DFT results

Compound; Space group; System; Functional; Remark; Result; measured
weberite-type AlF7Na2Ni; -; +1.2% [100]/[001] shear strain; PBEsol; -; magnetic moment 0.2 μB/atom; unstrained AlF7Na2Ni (Imma): saturation moment per atom 0.00755 μB (spontaneous moment, extrapolated to 0 K, magnetisation)
BiFe4NaO8; #160; -; LAK; not the ground state; magnetic moment 1.4 μB/atom; -
O4SiSn; #4; -; PBE; -; calculated band gap 3.0 eV; -
CrMoN3W; #156; -; r²SCAN; -; mean distance from the Mo site to its 6 nearest neighbours 2.181 Å; -
monoclinic AlGaO3; #12; -; LDA; -; "lattice constant a 11.91 Å; lattice constant b 2.939 Å; lattice constant c 5.683 Å; density 4.982 g/cm³; mean distance to the nearest neighbour 1.832 Å; β of the conventional cell 104.2 °"; -
Ba2CaMoO6; #225; -; PBE; -; formation energy -2.7 eV/atom; -
HfN4Nb2Zr; #10; -; PBE; -; density of states within about 0.2 eV of the Fermi level 0.344 states/eV per atom; -
Cd2Se3Zn; #44; -; LDA; -; calculated band gap 0.5 eV; Cd2Se3Zn (alloy, P63mc): band gap 1.99 eV (295 K, photoluminescence)